Simulation summary

| Crystal | Space group | System | Theory | Result | measured |
|---|---|---|---|---|---|
| tetragonal Al3B2As5 | I-4m2, no. 119 | substitutional gallium on the boron site, 1/10 substitution | r2SCAN meta-GGA | lattice parameter a 3.757 angstrom; lattice constant c 27.38 angstrom; average of the 4 shortest interatomic distances from the doping site 2.454 angstrom; per-atom volume change ΔV/V0 1.861 % | - |
| tetragonal MgAl2GeN4 | I-42m, no. 121 | - | r2SCAN meta-GGA | lattice parameter a 4.501 angstrom; lattice constant c 8.716 angstrom | - |
| monoclinic MoReS4 | Pc, no. 7 | - | r2SCAN+D3(BJ) | lattice parameter a 6.387 angstrom; lattice constant b 6.365 angstrom; lattice constant c 5.468 angstrom; ρ_calc 6.400 g/cm3; mean nearest-neighbour (NN) spacing 2.376 angstrom; conventional-cell β 106.7 degrees | - |
| Ca4Al6O13 | I-43m | - | HSE06 hybrid DFT | lattice parameter a 8.798 angstrom | a = 8.86 Å (X-ray diffraction) |
| Ru2Co3 | P3m1 | Pd substituting for Co (site 4 of 6), 16.7% Pd | DFT (PBEsol) | lattice parameter a 2.624 angstrom; lattice constant c 20.39 angstrom; average of the 12 shortest interatomic distances from the doping site 2.621 angstrom; per-atom volume change ΔV/V0 3.600 % | - |
| trigonal Cd3Zn3SSe5 | P3m1, no. 156 | substitutional gallium on the cadmium site (site 3 of 3), 1/9 substitution | r2SCAN meta-GGA | lattice parameter a 4.125 angstrom; lattice constant c 20.43 angstrom; average of the 4 shortest interatomic distances from the doping site 2.462 angstrom; per-atom volume change ΔV/V0 -0.340 % | - |
| triclinic SrBiAsO5 | P-1, no. 2 | substitutional nitrogen on the oxygen site (site 5 of 5), 1/30 substitution | r2SCAN meta-GGA | lattice parameter a 5.894 angstrom; lattice constant b 7.063 angstrom; lattice constant c 7.109 angstrom; avg. dopant–NN distance 1.788 angstrom; per-atom volume change ΔV/V0 0.568 % | - |
| tetragonal SrMgPt2Zn | I-4m2, no. 119 | - | r2SCAN meta-GGA | lattice parameter a 4.199 angstrom; lattice constant c 11.62 angstrom | - |